* cubic perovskite SrSnO3, at 8 gigapascals: r²SCAN (remark: doubtful) orientationally averaged effective hole mass (harmonic average) 0.991 m₀
* HgZnS2 (P63mc): WC orientationally averaged effective hole mass (harmonic average) 0.132 m₀
* ordered SrHf0.5Ti0.5O3 (P4/mmm), uniaxial strain ∥ [100]: -0.5%: PBE+U (remark: doubtful) orientationally averaged effective hole mass (harmonic average) 1.234 m₀
* HfSnSi2O8 (I-4m2): GGA-PBE orientationally averaged effective hole mass (harmonic average) 2.218 m₀
* W2Mo2SSe7 (Pm): r2SCAN+D3(BJ) orientationally averaged effective hole mass (harmonic average) 0.867 m₀
* CdVAsO6 (P-1): GGA-PBEsol (remark: doubtful) orientationally averaged effective hole mass (harmonic average) 1.289 m₀
* diopside (CaMgSi2O6) (C2/c): PBE+D3(BJ) orientationally averaged effective hole mass (harmonic average) 2.224 m₀
* tin carbide SnC (P63mc): GGA-PBEsol orientationally averaged effective hole mass (harmonic average) 0.226 m₀
* ordered BaHf0.5Zr0.5O3 (P4/mmm), lattice parameters set to Pb2HfZrO6 values: GGA-PBEsol (remark: doubtful) orientationally averaged effective hole mass (harmonic average) 1.222 m₀
* calcium beryllium fluoride Ca2BeF6 (Immm): GGA-PBEsol orientationally averaged effective hole mass (harmonic average) 4.361 m₀
* scandium aluminum nitride ScAl5N6 (R3), +3% (11-20) biaxial strain: DFT-LDA orientationally averaged effective hole mass (harmonic average) 2.071 m₀, half-trace of the in-plane stress tensor (compression negative) 9.078 GPa
* LaYAl2O6 (P-3m1): GGA-PBE orientationally averaged effective hole mass (harmonic average) 1.744 m₀
* SnSSe (C2/m): r2SCAN+D3(BJ) orientationally averaged effective hole mass (harmonic average) 0.494 m₀
* KLiSnN2 (P-4m2): AM05 orientationally averaged effective hole mass (harmonic average) 1.913 m₀
* ordered MoSe0.25Te1.75 (Pm), -1.5% (001) biaxial strain: DFT-LDA (remark: doubtful) orientationally averaged effective hole mass (harmonic average) 0.801 m₀
* Li2SbNbO6 (R-3), uniaxial strain ∥ [11-20]: +1%: GGA-PBEsol (remark: doubtful) orientationally averaged effective hole mass (harmonic average) 2.070 m₀
* ordered ZnSe0.5Te0.5 (P3m1): DFT-LDA (remark: doubtful: the gap is so narrow that the bands may be inverted) orientationally averaged effective hole mass (harmonic average) 0.134 m₀
* ordered Mg0.25Cd0.25Zn0.5Se (P3m1): revPBE+D3(BJ) orientationally averaged effective hole mass (harmonic average) 0.424 m₀
* Ga5AlP5As (Cm), at 1.5 GPa: GGA-PBE orientationally averaged effective hole mass (harmonic average) 0.217 m₀
* Rb3Cl2Br (P-6m2): PBE+D3 (remark: doubtful) orientationally averaged effective hole mass (harmonic average) 2.734 m₀
* Ag3SI (R3): vdW-DF-cx orientationally averaged effective hole mass (harmonic average) 0.877 m₀
* Ga3AlAs4 (Amm2), -4.5% uniaxial strain along [001]: r²SCAN orientationally averaged effective hole mass (harmonic average) 0.119 m₀
* lanthanum lutetium oxide LaLuO3 (P3m1): revPBE orientationally averaged effective hole mass (harmonic average) 1.051 m₀
* wurtzite ZnS (P63mc): PBEsol+D3(BJ) orientationally averaged effective hole mass (harmonic average) 0.449 m₀ [measured: hole mass = 0.49 m_e (in the basal plane, top)]
* orthorhombic FeS2, -1.5% (001) biaxial strain: GGA-PBE (remark: doubtful) orientationally averaged effective hole mass (harmonic average) 0.873 m₀
* MnZnSSe (Cm): GGA-PBEsol (remark: doubtful) orientationally averaged effective hole mass (harmonic average) 0.525 m₀
* ZrGe5N8 (R-3m): GGA-PBE orientationally averaged effective hole mass (harmonic average) 0.184 m₀
* lead titanium oxide PbTiO4 (Cmmm): GLLB-SC orientationally averaged effective hole mass (harmonic average) 1.793 m₀
* zinc-blende GaP (F-43m): PW91 orientationally averaged effective hole mass (harmonic average) 0.196 m₀ [measured: hole mass = 0.6 m_e (weighted average)]
* barium lead oxide Ba4PbO5 (I4/mmm): GGA-PBEsol orientationally averaged effective hole mass (harmonic average) 0.443 m₀
* yttrium niobium oxide YNbO4 (P-4m2), at 12 gigapascals: r²SCAN (remark: doubtful) orientationally averaged effective hole mass (harmonic average) 1.230 m₀
* ordered Ba0.5Sr0.5HfO3 (Amm2): GGA-PBEsol (remark: doubtful) orientationally averaged effective hole mass (harmonic average) 1.214 m₀